Simulation summary

PET-OMat-S (machine-learned potential) predicts that rhombohedral TiNb4CN4 (No. 160) has a lowest optical phonon at the zone centre (negative if imaginary) of 83.79 cm⁻¹. PBE predicts that cubic WO3 (No. 221) has a volume of 14 Å³ per atom. Measurements on WO3 (P21/c) find a volume of 13.22 Å³/atom (diffraction). MACE-MPA-0 (machine-learned potential) predicts that monoclinic Sn2Cu3Ni3 (No. 6) has a bulk modulus of 131 GPa. LDA gives Ca2HfSnO6 (C2/m) a lowest optical phonon at the zone centre (negative if imaginary) of 44.13 cm⁻¹. rSCAN predicts that orthorhombic AlGa3Mn4 (No. 47) has a density of states within about 0.2 eV of the Fermi level of 0.427 states/eV per atom, a spin polarisation near the Fermi level of -39.47 % and a largest spin moment on one atom of 2.780 μB. PET-OMAD-S (machine-learned potential) predicts that cubic SnTe (No. 221) has an elastic Debye temperature of 121.7 K. As measured, SnTe (cubic, Fm-3m) has a Debye temperature of 140 K. MS2 predicts that CsCl-type FeCo (ε_[001] = +2.4%, uniaxial) has a density of states within about 0.2 eV of the Fermi level of 0.471 states/eV per atom, a mean Fermi velocity of 5.268 10⁵ m/s, a spin polarisation near the Fermi level of -38.28 % and a largest spin moment on one atom of 2.959 μB. When unstrained FeCo (Pm-3m) is measured, the ordered moment is 2.9 μB (for Fe, ordered alloy, neutron diffraction and magnetometer). bond-order (force field) predicts that monoclinic Cd2SeTe (No. 8) has a volume of 31 Å³ per atom.